crystal  space group  system  method  remark  result  experimental value
YPt2Si  P6_3/mmc, #194  -  PET-OMat-S (machine-learned potential)  -  shear modulus (Hill average) 50.02 GPa; Young's modulus (Hill average) 133.6 GPa; elastic constant C11 224.8 GPa; elastic constant C12 149.9 GPa; elastic constant C13 83.27 GPa; elastic constant C33 171.5 GPa  -
C2H12F6N6Ti  C2/m, #12  at 2 GPa  HSE06+D3(BJ)  -  volume 8.8 Å³ per atom  -
Cu3TaS3Te  R3m  +2% uniaxial strain along [1-100]  r2SCAN  -  volume 22.3 Å³ per atom  -
In2GaBP4  I-42m  -  HSE06  -  volume 20.1 Å³ per atom  -
Ga3In3P2Sb4  Cm, #8  +3% biaxial strain in the (001) plane  PBEsol  -  volume 29.5 Å³ per atom  -
Mn3Fe2Co2  Fmmm  at 6 GPa  PBEsol  -  net moment 1.43 μB per atom  -
Sr3Sc2O6  I4/mmm, #139  -  rigid-ion Morse (force field)  -  volume 15.5 Å³ per atom  -
Hf2Ru  I4/mmm, #139  on the lattice of Nb2Ru  PBEsol+DMFT  -  calculated band gap 0.00 eV  -
ScSeTe  P-1, #2  -  LDA  -  bulk modulus 53 GPa  -
C14H8Hg2I4S6  P-1, #2  +1.5% biaxial strain in the (001) plane  HSE06+D3  -  lattice constant a 8.248 Å; lattice constant b 8.474 Å; lattice constant c 10.41 Å; density 3.237 g/cm³; mean distance to the nearest neighbour 1.533 Å; shortest distance from Hg to its first shell of neighbours 2.539 Å  C14H8Hg2I4S6 (P-1): a = 7.863, b = 8.193, c = 10.465 Å (single crystal, 100 K, single-crystal X-ray diffraction, on the paper's own axes)
RuNi6Pd2  Immm, #71  -  GAM  doubtful  density of states within about 0.2 eV of the Fermi level 1.145 states/eV per atom; largest spin moment on one atom 1.797 μB  -
Sr2AuP  R3m, #160  -  r2SCAN  -  elastic constant C33 52.43 GPa; elastic constant C44 15.13 GPa; Poisson's ratio (Hill average) 0.281; longitudinal speed of sound in a polycrystal 3.244 km/s; transverse speed of sound in a polycrystal 1.789 km/s; elastic Debye temperature 187.2 K  -
Hf4NiGaN2  P-6m2, #187  -  rSCAN  doubtful: it includes the strain energy of another functional's geometry  energy of formation -1.17 eV per atom  -
SrSnSe2  P4/mmm, #123  -  MACE-MPA-0 (machine-learned potential)  without LO-TO splitting  top optical phonon 151 cm⁻¹  -
SrMg4O5  C2/m, #12  +4.5% biaxial strain in the (001) plane, other dimensions held  mBJ  -  calculated smallest direct gap 4.998 eV  -
Mg4IrNiIn2  P-6m2  on the lattice of Mg4IrPtIn2  MACE-MPA-0 (machine-learned potential)  -  bulk modulus 60 GPa  -
IrB  Cmcm, #63  +3% biaxial strain in the (010) plane  HSEsol  -  calculated band gap 0.00 eV  -
CoNiPd2  P-6m2, #187  -  PBEsol  -  elastic Debye temperature 383.0 K  -
β-MgMoO4  -  -  mBJ  -  calculated band gap 4.48 eV  optical gap = 4.97 eV (the energy at which the edge's Urbach tails converge, from 100 to 500 K, by optical absorption, on a single crystal)
Mg6PbO8  Fm-3m, #225  -  HSE06  -  energy of formation -2.33 eV per atom  -
La3SnN2  I4/mmm, #139  at 3 GPa  HSE12s  -  calculated band gap 0.00 eV  -
FePt5  P4/mmm  -  MACE-MPA-0 (machine-learned potential)  -  bulk modulus 248 GPa  -
Sr2Cu6Sn  C2/m  -  SOGGA11  -  energy of formation -0.11 eV per atom  -
In4GeBi2Te  I-42m, #121  -  SG4  -  volume 34.9 Å³ per atom  -